* Hf1 Re2 (P63/mmc): PET-MAD-S 1.6 (machine-learned potential) E_form -0.45 eV per atom
* Ge1 O4 Ti1 (P-421m): DFT-r2SCAN E_form -2.57 eV per atom
* Al1 As1 In1 P1 (Pmn21): DFT-PBE E_form -0.38 eV per atom
* Nb2O5 (Cm): DFT-PBE (remark: doubtful: it includes the strain energy of another functional's geometry) E_form -2.54 eV per atom [measured: Nb2O5 (phase not stated): formation enthalpy -1900 kJ/mol (298 K)]
* L12 TiZn3: PET-MAD-S 1.6 (machine-learned potential) E_form -0.24 eV per atom
* Co2Ag (I4/mmm): PET-OMat-S (machine-learned potential) E_form 0.27 eV per atom
* Fe1 Ni2 Pt1 (Pmmm): PET-OMat-S (machine-learned potential) E_form -0.11 eV per atom
* MnNiTe2 (R-3m): SevenNet-l3i5 (machine-learned potential) E_form -0.08 eV per atom
* Pt1 Se4 Sn1 (P2/m), isolated sheet, 1 layer: DFT-PBEsol (remark: doubtful: it includes the strain energy of another functional's geometry) E_form -0.36 eV per atom
* CaNi2Si2 (I4/mmm): DFT-PBEsol E_form -0.69 eV per atom
* Al1 In1 N5 Sc3 (Imm2): PET-OMat-S (machine-learned potential) E_form -1.29 eV per atom
* BiBr3 (C2/m): PBEsol+D3(BJ) (remark: doubtful: it includes the strain energy of another functional's geometry) E_form -1.00 eV per atom [measured: BiBr3 (P21/c): formation enthalpy -276 kJ/mol (at 298 K)]
* CoNiBr4 (P2/m): PET-OMat-S (machine-learned potential) (remark: doubtful: it includes the strain energy of another functional's geometry) E_form -0.47 eV per atom
* Al2 As4 Ga3 In1 N2 (Cm): WC E_form -0.37 eV per atom
* Ge2 Hf1 Si2 Ti1 (F222): DFT (LDA) (remark: doubtful: it includes the strain energy of another functional's geometry) E_form -0.55 eV per atom
* Co1 Rh1 (P63/mmc): DFT-PBEsol E_form 0.08 eV per atom